DFT results

At the r²SCAN level, CaTaO2N (space group Pmc21) shows a D<sub>calc</sub> of 7.23 g/cc, an energy above the convex hull of competing phases of 1 meV/atom and a cohesive energy (E<sub>coh</sub>) of 6.77 eV atom⁻¹.

According to r²SCANh, monoclinic ordered Mg<sub>1.875</sub>Hg<sub>0.125</sub>WO<sub>5</sub> (space group Cm, monoclinic) has an average volume per atom of 12 A^3/atom.

According to r²SCAN+rVV10, tetragonal PbLa<sub>2</sub>O<sub>2</sub> (space group I4/mmm, tetragonal) has an average volume per atom of 24 A^3/atom.

According to r²SCAN, TaMnPt2 (space group P4/mmm) has a bulk modulus of 212 GPa.

At the r²SCAN level, a (100) slab of orthorhombic SrO<sub>3</sub> (space group Aea2, orthorhombic) shows a valence band maximum below the vacuum level of 4.3 eV.

According to revTPSS, tetragonal BaMg<sub>8</sub>Al<sub>4</sub> (space group I4/mmm, tetragonal) has a magnetic moment of 0.0 μ_B/atom.

According to GGA-PBEsol, a (110) slab of tetragonal Ta<sub>3</sub>W<sub>2</sub> (space group I4/mmm, tetragonal) has a surface formation energy of 3.0 J m⁻².

According to r²SCAN+rVV10, MgHg2CdS4 (space group I-42m) has a modulus of elasticity in shear of 15 GPa and a Young's modulus (Y) of 42 GPa.

At the r²SCAN+rVV10 level, a (230) slab of orthorhombic Ag<sub>2</sub>HgGeSe<sub>3</sub>S (space group Pmn2<sub>1</sub>, orthorhombic) shows a surface formation energy of 0.3 J m⁻².

As measured, PbAl2O4 (Ama2) has a volume of 14.14 Å³/atom (diffraction). According to r²SCAN, PbAl2O4 (space group Ama2) has an average volume per atom of 14 A^3/atom.

At the r²SCAN level, monoclinic Pd<sub>2</sub>SnAs (space group P2<sub>1</sub>/c, monoclinic) shows a magnetic moment of 0.0 μ_B/atom.

At the HSE06 level, orthorhombic YRhO<sub>3</sub> (space group Pnma, orthorhombic) shows a heat of formation of -2.4 eV atom⁻¹.

According to HSE06, NaAlSe2 (space group I4/mcm) has a calculated bandgap energy of 3.2 eV.

According to r²SCAN, a (10-12) slab of hexagonal PrNiSb (space group P6<sub>3</sub>/mmc, hexagonal) (spin-restricted) has a surface formation energy of 1.0 J m⁻².

At the r²SCAN level, Ba3P6O6N8 (space group P-3) shows a magnetic moment of 0.0 μ_B/atom.

According to r²SCAN+rVV10, orthorhombic Y<sub>4</sub>SbS<sub>2</sub> (space group Cmcm, orthorhombic) has a magnetic moment of 0.0 μ_B/atom.

According to r²SCAN+U, orthorhombic In<sub>11</sub>CrMo<sub>12</sub>O<sub>48</sub> (space group Cmmm, orthorhombic) has a D<sub>calc</sub> of 6.26 g/cc and an energy above the convex hull of competing phases of 11 meV/atom.

According to r²SCAN, a (210) slab of monoclinic SrGa<sub>2</sub>As<sub>2</sub> (space group P2/m, monoclinic) (remark: on (210), C next to Ga, H to As) has a CH<sub>4</sub> dissociated-state energy with the fragments next to each other (r2SCAN meta-GGA) of 0.79 eV.

According to r²SCAN+rVV10, a neutral missing Se atom in tetragonal Y<sub>2</sub>SiSe (space group I4<sub>1</sub>/amd, tetragonal) (Se-rich growth conditions) has an energy of formation of 5.0 eV.

At the r²SCAN level, Cs8Hg7CrH8F48 (space group Cm) (remark: the magnetic order is undecided) shows a maximum on-site magnetic moment of 1.19 μB, a magnetic polarization J of 0.02 T, a magnitude of the spin polarisation P at the Fermi energy of 72 % and an energy of the lowest non-ferromagnetic order relative to the ferromagnetic state of 0.0 meV per magnetic atom.

According to r²SCAN, a (11-20) slab of trigonal BaCu<sub>2</sub>SnS<sub>4</sub> (space group P3<sub>1</sub>21, trigonal) (remark: may be polar) has a surface formation energy of 0.5 J m⁻².

At the r²SCAN level, orthorhombic RbCuSe<sub>4</sub> (space group P2<sub>1</sub>2<sub>1</sub>2<sub>1</sub>, orthorhombic) shows a modulus of elasticity in shear of 11 GPa and a Young's modulus (Y) of 26 GPa.

According to HSE06, tetragonal YGa<sub>7</sub>(BF<sub>4</sub>)<sub>8</sub> (space group I-42m, tetragonal) has a calculated smallest direct gap of 1.56 eV and a calculated band gap including spin-orbit coupling of 1.54 eV.

At the r²SCAN level, orthorhombic YPtGa<sub>3</sub> (space group Pnma, orthorhombic) shows an average volume per atom of 19 A^3/atom.

At the HSE06 level, hexagonal KZn(CO₃)F (space group No. 188) shows a calculated smallest direct gap of 6.33 eV.

According to r²SCAN, Zr<sub>2</sub>InN MAX phase has an elongation ratio of the Wulff shape of 1.28, a flatness of the Wulff construction of 1, a largest {hkl} Wulff area fraction of 48.2 %, a ⟨γ⟩_Wulff of 1.61 J m⁻², a ΔE<sub>f</sub> (5 nm particle) of -0.998 eV atom⁻¹ and a Wulff shape sphericity Ψ of 0.93.

According to r²SCAN, monoclinic Pa<sub>3</sub>Pd<sub>7</sub>P<sub>4</sub> (space group C2/m, monoclinic) has a modulus of elasticity in shear of 29 GPa and a Young's modulus (Y) of 82 GPa.

According to r²SCAN, rhombohedral Nb<sub>2</sub>CBi<sub>2</sub> (space group R-3m, rhombohedral) has an average volume per atom of 22 A^3/atom.

At the r²SCAN level, monoclinic ordered Sr<sub>0.5</sub>Ca<sub>0.5</sub>O<sub>2</sub> (space group C2, monoclinic) shows a D<sub>calc</sub> of 3.83 g/cc, an energy above the convex hull of competing phases of 18 meV/atom and a cohesive energy (E<sub>coh</sub>) of 4.65 eV atom⁻¹.

At the r²SCAN+U+rVV10 level, a (130) slab of orthorhombic MnFe<sub>3</sub>O<sub>5</sub> (space group Cmcm, orthorhombic) shows a surface formation energy of 1.3 J m⁻².

At the r²SCAN level, a C interstitial in tetragonal Ti<sub>4</sub>TaN<sub>4</sub> (space group I4/m, tetragonal) shows an E<sub>bind</sub> (single C interstitial) of 1.57 eV, a lattice volume expansion due to a single carbon interstitial of 3.2 Å^3 and a net cell magnetic moment change ΔM for one added C atom of 0.00 μB.

At the r²SCAN level, a neutral N vacancy in TiV2N (space group P4/nmm) shows a change in total cell magnetization due to one vacancy of 1.09 μB.